At the r2SCAN meta-GGA level, LuMn6GaSi5 (space group #99) shows an E_f of -0.35 eV atom⁻¹.
According to r2SCAN meta-GGA, Ni3SnB (space group #221) has a net spin moment of 0.00 μB per atom.
At the r²SCAN+U+rVV10 level, Na2AgFeCl6 (space group #14) shows a current spin polarization P (maximized over direction) of 0.0 %, a largest altermagnetic splitting between spin-up and spin-down bands of 0.00 eV, an avg. altermagnetic splitting ΔE_avg of 0.000 eV and an energy by which the lowest altermagnetic ordering is favored over its best non-AM competitor of -1.7 meV per magnetic atom.
At the r2SCAN meta-GGA level, EuMg2Sb2 (space group P-3m1) shows an E_f of -0.92 eV atom⁻¹.
According to r2SCAN meta-GGA, CsZrTe2 (space group #194) has a largest local moment of 0.51 μB, a saturation magnetic polarisation J_s of 0.00 T, a spin polarization ratio at the Fermi energy (absolute value) of 0.0 % and an energy change from FM to the most stable non-FM ordering of -2 meV per magnetic atom.
At the r2SCAN meta-GGA level, UPtGe (space group #62) shows a volume of 20.1 A^3/atom. In experiments on UPtGe (Imm2), the volume is 19.36 Å³/atom (diffraction).
At the DFT (PBE) level, ZrVW (space group #38) shows a compression modulus of 175 GPa.
At the r2SCAN meta-GGA level, Sm2Pt2Ag (space group #127) (remark: 4f moments left out) shows a net spin moment of 0.00 μB per atom.
According to r²SCAN+rVV10, LiAu3S2 (space group #166) has a net spin moment of 0.00 μB per atom.
According to r2SCAN meta-GGA, Mn2Cr4Te7Se (space group #160) has a calculated energy gap of 0.00 eV.
According to r2SCAN meta-GGA, LiCuAuSn (space group P-3m1) has a compression modulus of 83 GPa.
According to r²SCAN+rVV10, Ta3PoI5 (space group #2) has a net spin moment of 0.00 μB per atom.
At the DFT (PBE) level, Mn2CoNi (space group #123) shows a volume of 12.1 A^3/atom.
According to an independent-particle absorption spectrum (r²SCAN+rVV10, shifted to HSE06's gap), Bi2OCl2F2 (space group #2) (gap: HSE06, wavelength: 589, thickness: 500) has a calculated absorption onset relative to the band gap of 0.39 eV, a spread in the absorption edge across light polarizations of 0.37 eV, an optical absorption coefficient α at 589 nm of 0.00 per μm, a photovoltaic efficiency limit for an absorber thickness of 500 nm of 0.0 %, an index of refraction n for 589 nm light of 2.14 and a birefringence (λ = 589 nm) of 0.162.
At the DFT (PBE) level, TaNiAl (space group #216) shows a volume of 16.0 A^3/atom.
At the r2SCAN meta-GGA level, Cs2ScRe(CN)6 (space group #225) shows a density of 3.48 g/cm^3, a decomposition energy ΔE_d (compound minus competing phases) of -46 meV/atom and an E_coh of 5.99 eV atom⁻¹.